[DFT-PBEsol] Al2Te3 (Cc): volume = 31.1 Å³/atom
[DFT (r2SCAN)] rhombohedral VAlO3 (R-3, no. 148): volume = 9.3 Å³/atom
[r2SCAN+SOC] monoclinic CsHTe3 (P21, no. 4): volume = 40.9 Å³/atom
[DFT (r2SCAN)] tetragonal AgCuAl2 (I4/mmm, no. 139): volume = 14.8 Å³/atom
[BEEF-vdW] Ba3SiO (Imma), at 6 GPa: volume = 27.7 Å³/atom
[GAM] ZrV4Mo (F-43m): volume = 15.5 Å³/atom
[SCAN] tetragonal TaPd (P4/nmm, no. 129), uniaxial strain ε = -1.6% along [100]: volume = 16.1 Å³/atom
[r2SCAN+D3(BJ)] monoclinic TiSnS2Se2 (Pm, no. 6), at a pressure of 2 GPa: volume = 21.7 Å³/atom
[rVV10] SiSe2 (Ibam), at 6 GPa: volume = 22.9 Å³/atom
[DFT (r2SCAN)] orthorhombic CsKAgF5 (Pmmm, no. 47): volume = 20.1 Å³/atom
[DFT (r2SCAN)] β-lithium aluminium oxide: volume = 10.1 Å³/atom; vs experiment: LiAlO2 (P41212): volume = 10.43 Å³/atom (345 K, diffraction)
[hybrid DFT (HSE06)] triclinic Fe8Ga2AlZn (P-1, no. 2): volume = 12.8 Å³/atom
[DFT (LDA)] cubic WPdNi4 (F-43m, no. 216): volume = 11.4 Å³/atom
[DFT-PBEsol] orthorhombic CsKPdCl4 (Pmmm, no. 47), (001) in-plane biaxial strain of +1.5%: volume = 33.0 Å³/atom
[rigid-ion Morse (force field)] cubic Ca6SnO8 (Fm-3m, no. 225), at a pressure of 4.5 GPa: volume = 13.8 Å³/atom
[DFT (r2SCAN)] tetragonal K2NiCl4 (P4/mmm, no. 123): volume = 28.4 Å³/atom